(101) body-centered tetragonal indium surface, 16.6 Å thick by GGA-PBE → work function φ 3.83 eV [observed: In (I4/mmm): work function = 4.12 eV]
(100) AsIn3P2 surface (I-4m2), 8.5 Å thick by LAK → theoretical E_g^dir 1.551 eV
(10-10) CRe2 surface (P63/mmc), 7.4 Å thick by PBEsol+SOC → DOS within ~0.2 eV of E_F 0.604 states/eV per atom
(11-20) Na2NbO6Ta surface (R-3), 11.1 Å thick by rVV10 → IP 6.58 eV
(110) B2 ruthenium aluminide surface (Pm-3m), 4.2 Å thick by PBE+SOC → DOS within ~0.2 eV of E_F 1.534 states/eV per atom
PtS4Se4Sn2Zr, 2D sheet by HSE06@PBE → electron affinity (EA) 5.22 eV
(11-20) CMoNTa surface (P3m1), 5.8 Å thick by GGA-PBEsol → DOS within ~0.2 eV of E_F 0.415 states/eV per atom
W2GeSi3 (Amm2), (010) surface, 6.9 Å film by PET-OMat-S (machine-learned potential) → specific surface energy 1.89 J/m²
Ni5Pd, film, in (100) orientation,, roughly 8 Å in thickness, a {110} face of the cubic parent, outermost nickel substituted with platinum by r²SCAN → work function φ 5.37 eV
HfS4Sn (Imma), neutral Vac_S center (next to 1 Hf and 2 Sn), pure-element reservoirs, 24-atom supercell by r²SCAN → formation energy 1.56 eV
(001) face-centered cubic gold surface, 10.4 Å thick by GGA-PBE → specific surface energy 0.89 J/m² [observed: Au (Fm-3m): mean surface energy = 1.4 J/m² (solid-vapor)]
CaCdCl4 (C2/m) by PET-OMat-S+D3(BJ) (machine-learned potential) → formation energy from the elements -2.01 eV/atom
AlInN2 (R-3m), neutral In_Al center, cell size N_atoms = 28 by GGA-PBEsol → average outward movement of the atoms coordinating the defect site 0.123 Å, maximum atomic displacement in the host lattice 0.123 Å
antifluorite magnesium germanide (Fm-3m) by SCAN (remark: doubtful: it includes the strain energy of another functional's geometry) → formation energy from the elements -0.32 eV/atom [observed: formation enthalpy = -115 kJ/mol (CaF2 type (C1), 298 K)]
(100) Ag2As2Ba surface (I4/mmm), 9.0 Å thick by GGA-PBEsol → specific surface energy 0.76 J/m²
Al3InO6 (R3), Si_Al center (site 1 of 3), sublattice concentration 1/12 by r²SCAN+rVV10+SOC (remark: doubtful: it includes the strain energy of another functional's geometry) → substitutional energy 3.68 eV
chalcopyrite magnesium germanium arsenide by SevenNet-0+D3(BJ) (machine-learned potential) → formation energy from the elements -0.25 eV/atom
(001) B31 nickel monosilicide surface, 8.4 Å thick by GGA-PBE → work function φ 4.45 eV [observed: NiSi (Pnma): work function = 4.84 eV]
(111) diamond cubic silicon surface (Fd-3m), H-passivated thin film, t = 12.6 Å by TPSS → IP 4.85 eV
(100) AlInP2 surface (Pmn21), 6.0 Å thick by HSE → theoretical bandgap energy 1.88 eV [observed: Al0.5In0.5P (alloy, F-43m): smallest direct gap = 2.69 eV (film, 5 K)]
As5Ga6N (P31m) by r²SCAN → V/N 20.4 Å^3/atom
(001) ε-cobalt monosilicide surface, 11.0 Å thick by PW91 → theoretical bandgap energy 0.00 eV
KLuF4 (R-3m), neutral Lu vacancy, 24-atom cell by PBE+D3 → cell spin magnetic moment 1 μB, largest atomic spin magnetic moment 0.581 μB
HfO4V (Pmn21), Bi_V center, sublattice concentration 1/4 by r²SCAN+rVV10 (remark: doubtful: it includes the strain energy of another functional's geometry) → substitutional energy 4.23 eV